Simulation summary

PbZnSe2 [#31] by LDA (remark: doubtful: it includes the strain energy of another functional's geometry) → heat of formation -0.47 eV/atom
Ag2Au2SnSb [P4mm] by MACE-MPA-0 (machine-learned potential) → V/N 21.2 Å³ per atom
GaAl3Sb2As2 [#25] by vdW-DF2 → aggregate compressional wave velocity VP 4.624 km s⁻¹, shear sound speed (polycrystalline) 2.765 km s⁻¹, Debye temperature from elastic constants 297.7 K
AuCd-type MoPt, -2.4% biaxial strain in the (010) plane, other dimensions held by MEAM (force field) (remark: without LO-TO splitting) → maximum zone-center phonon frequency (no LO-TO splitting) 398 1/cm
Ti2V3C4 [#12], at 12 GPa by r2SCAN → calculated bandgap energy 0.00 eV
ZnY2O4 [#227] by PBEsol → V/N 14.0 Å³ per atom
ScAgSe2 [#164] by PBEsol → V/N 20.8 Å³ per atom
Be2Mg2Se3S [Cm] by HSE06 (remark: doubtful: it includes the strain energy of another functional's geometry) → heat of formation -1.15 eV/atom
Ba2CN2Cl2 [C2/m] by PBEsol (remark: doubtful: two programs disagree under PBEsol) → harmonic average of the effective mass of holes over crystal directions 4.973 m_0
ordered In0.4Ga0.6N [#44] by GFN1-xTB (tight binding) → V/N 14.4 Å³ per atom
Ba2LaTaO6 [#12] by HSE06+BSE (remark: doubtful) → lowest direct exciton binding energy 0.605 eV, refractive index n at 589 nm with electron-hole interaction 2.187
BaTiS3 [Cmmm] by HSE06 → ρ 4.160 g cm⁻³, average nearest-neighbor distance ⟨dNN⟩ 2.552 Å, unit cell dimension a 6.745 Å, lattice parameter b 14.06 Å, c 4.738 Å, Ti-site bond length averaged over the 6 nearest neighbours 2.416 Å
ordered PbGe0.25Sn0.75 [#3] by LDA → Debye temperature from elastic constants 164.9 K
Au2AgZn [#123], at 6 GPa by HISS → calculated bandgap energy 0.00 eV
Ti3Ge [#139] by r2SCAN → lowest optical phonon frequency at Γ (imaginary shown as negative) 177.8 1/cm, basal-plane resistivity due to electron-phonon scattering at 300 K 42.92 μΩ-cm, phonon resistivity ρph parallel to c at T = 300 K 66.01 μΩ-cm, EPC constant λ 0.549, electron MFP at 300 K 2.869 nm
Mo8Pd [#139] by HISS → N(E) within ~0.2 eV of EF 0.636 states/eV per atom
barium silicofluoride [#166], +1% uniaxial strain along [0001] by PBEsol → lowest optical phonon frequency at Γ (imaginary shown as negative) 21.60 1/cm
Ca2CuO4 [#139] by HSE06 → lowest optical phonon frequency at Γ (imaginary shown as negative) 137.8 1/cm
Zr2N [I41/amd], +4.5% biaxial strain in the (001) plane, other dimensions held by HSE06 → calculated bandgap energy 0.00 eV
lithium selenogallate [#115] by LMBJ (remark: doubtful) → harmonic average of the effective mass of holes over crystal directions 0.708 m_0
Ru2CuPtO8 [#71] by OFR2 → N(E) within ~0.4 eV of EF 0.631 states/eV per atom
InAlP2 [R3m], +2% biaxial strain in the (11-20) plane by PBEsol → strain energy Es 8.406 meV/atom, average in-plane normal stress (+ tensile, − compressive) 2.906 GPa
MgYCo4 [F-43m] by BEEF-vdW → N(E) within ~0.2 eV of EF 1.246 states/eV per atom, spin polarisation near the Fermi level -77.91 %, maximum site-projected spin moment 1.355 Bohr magnetons; vs experimental value: ordered moment 1 μB (for Co, spontaneous magnetization per Co atom)
LaTi2Ga2 [#139] by PET-OMat-S (machine-learned potential) (remark: without LO-TO splitting) → maximum zone-center phonon frequency (no LO-TO splitting) 223 1/cm
Gd3CoSn [#221] by PBEsol → C44 30.11 GPa, maximum site-projected spin moment 6.872 Bohr magnetons, polycrystalline Poisson's ratio ν (Hill average) 0.272, aggregate compressional wave velocity VP 3.386 km s⁻¹, shear sound speed (polycrystalline) 1.894 km s⁻¹, Debye temperature from elastic constants 212.4 K
FeAlGe [P4/nmm], +6.75% shear strain between [110] and [001] by PBEsol → lowest optical phonon frequency at Γ (imaginary shown as negative) 151.2 1/cm
Ga6N2P2SbAs [P1] by HSE06 → V/N 18.4 Å³ per atom
MgZnSn2P3Sb [#1] by HSE06 → calculated minimum direct band gap 1.232 eV
Y3Ag2Al [P4/mmm] by PBEsol → N(E) within ~0.2 eV of EF 0.627 states/eV per atom, arithmetic mean of the Voigt and Reuss shear moduli 32.46 GPa, E_VRH 84.78 GPa, C11 99.33 GPa, C12 57.02 GPa, C13 60.46 GPa
Hf3Ru2Cu [#123] by r2SCAN → ρλ product along [001] 19.30 10⁻¹⁶ Ω m²
Zr2MnTi3Nb3Au3 [#35] by PBEsol → N(E) within ~0.4 eV of EF 1.010 states/eV per atom, spin polarisation near the Fermi level 0.37 %, Γ-point frequency of the computational cell's topmost phonon branch 251.9 1/cm, maximum site-projected spin moment 2.233 Bohr magnetons, ΔH_mix relative to MnTiNbAu (P4mm) and ZrTiNbAu (P4mm) 34.01 meV/atom
Li2InAlSeS3 [#1], +1.6% biaxial strain in the (001) plane, other dimensions held by PBEsol → lowest optical phonon frequency at Γ (imaginary shown as negative) 84.70 1/cm